We ran HSEsol on ordered Sc0.75Ga0.25N [I4/mmm, tetragonal] and found that its calculated minimum direct band gap is 1.583 eV.

We ran HSEsol on SnHfS3 [Pnma] (-3% uniaxial strain along [010]) and found that its calculated minimum direct band gap is 1.414 eV.

We ran PBE+D3 on trimagnesium diphosphide [Pn-3m, cubic] and found that its calculated minimum direct band gap is 1.203 eV. In the lab, Mg3P2 (Ia-3) shows a band gap of 1.6 eV (approximate value).

When Li2SbNbO6 [R-3, rhombohedral] (+1.5% uniaxial strain along [0001]) is calculated with GGA-PBEsol, the calculated minimum direct band gap is 3.263 eV.

We ran PBE0@PBE on 2H-tungsten(IV) selenide [P63/mmc, hexagonal] and found that its calculated minimum direct band gap is 2.811 eV. Measurements on it find a smallest direct gap of 1.62 eV (spectroscopic ellipsometry).

We ran GGA-PBE on a nanosheet of diarsenic triselenide (+1.6% uniaxial strain along a shortest lattice vector, other dimensions held) and found that its calculated minimum direct band gap is 1.876 eV.

When BaPbPI [Pmm2, orthorhombic] is calculated with GLLB-SC, the calculated minimum direct band gap is 1.792 eV.

When body-centered tetragonal zinc monoxide is calculated with GGA-PBE, the calculated minimum direct band gap is 0.737 eV. When ZnO (P63mc) is measured, the band gap is 3.37 eV (300 K).

We ran HSE06@PBE on Li16Ta2N8O [R-3, rhombohedral] (+1.5% biaxial strain in the (0001) plane) and found that its calculated minimum direct band gap is 4.527 eV.

We ran DFT-LDA on ordered Sn0.25Si0.75 [R3m, rhombohedral] (remark: doubtful: the gap is so narrow that the bands may be crossed or inverted) and found that its calculated minimum direct band gap is 0.289 eV.

When MgBeO2 [P3m1, trigonal] (+0.5% uniaxial strain along [1-100]) is calculated with GW (G0W0 from PBE), the calculated minimum direct band gap is 6.986 eV.

We ran DFT-LDA on ordered NaBr0.75Cl0.25 [Pm-3m, cubic] (at 1.5 GPa) and found that its calculated minimum direct band gap is 4.216 eV.

When magnesium metagermanate ilmenite (at 2.5 GPa) is calculated with HSE06@PBE, the calculated minimum direct band gap is 6.077 eV. When MgGeO3 (Pbca) at ambient pressure is measured, the optical gap is 5.68 eV (polycrystal, 295 K, diffuse reflectance).

When In5AlP4As2 [Cm, monoclinic] is calculated with HSE06@PBE, the calculated minimum direct band gap is 1.212 eV.

We ran GGA-PBEsol on CaZrMoO6 [P312, trigonal] and found that its calculated minimum direct band gap is 2.875 eV.

When diantimony trisulfide [R-3m, rhombohedral] is calculated with HSE, the calculated minimum direct band gap is 0.569 eV. When Sb2S3 (Pnma) is measured, the smallest direct gap is 1.72 eV (single crystal, optical absorption).

When Y3BiO4Se2 [Amm2, orthorhombic] is calculated with PBE0@PBE, the calculated minimum direct band gap is 3.767 eV.

We ran PBE0 on CdGeNP [P3m1] and found that its calculated minimum direct band gap is 1.788 eV.

We ran mBJ on Pb2HfTiO6 [P4/mmm, tetragonal] and found that its calculated minimum direct band gap is 2.276 eV.

When LuNaSSe [I41md] is calculated with HSE06@PBE, the calculated minimum direct band gap is 2.914 eV.

We ran HSE on PbMgS2 [P3m1, trigonal] and found that its calculated minimum direct band gap is 2.296 eV.

We ran GGA-PBE on high quartz (silicon(IV) oxide) and found that its calculated minimum direct band gap is 5.730 eV. When SiO2 (P42/mnm) is measured, the optical gap is 8.75 eV (single crystal, 290 K, optical absorption threshold).

We ran PBE0@PBE on PbSrHf2O6 [Amm2, orthorhombic] and found that its calculated minimum direct band gap is 5.894 eV.

When a nanosheet of NbReS4 (+1.2% biaxial strain in its plane) is calculated with HSE06@PBE, the calculated minimum direct band gap is 1.980 eV.

When Ga4TeSeS2 [P3m1] is calculated with PBE0, the calculated minimum direct band gap is 1.529 eV.

When HfSn3S8 [P2/m, monoclinic] is calculated with PBE+D3(BJ) (remark: doubtful: the gap is so narrow that the bands may be crossed or inverted), the calculated minimum direct band gap is 0.794 eV.

We ran HSE on BaHI [P4/nmm] (+3.38% shear strain between [100] and [001]) and found that its calculated minimum direct band gap is 3.809 eV.

We ran RPBE on ordered Mg0.5Hg0.5S [P-4m2, tetragonal] and found that its calculated minimum direct band gap is 1.190 eV.

When In2AlGaO6 [R3, rhombohedral] (+1% biaxial strain in the (0001) plane) is calculated with AM05, the calculated minimum direct band gap is 2.033 eV.

When Ga2AlPAs2 [Cm, monoclinic] (+2% biaxial strain in the (001) plane, other dimensions held) is calculated with HSE06@PBE, the calculated minimum direct band gap is 1.738 eV.

When ordered AlP0.5As0.5 [R3m, rhombohedral] (+1.2% biaxial strain in the (0001) plane) is calculated with GW (G0W0 from PBE), the calculated minimum direct band gap is 2.889 eV.

We ran HSE06@PBE on Sn4NF4Cl [Cm] and found that its calculated minimum direct band gap is 2.599 eV.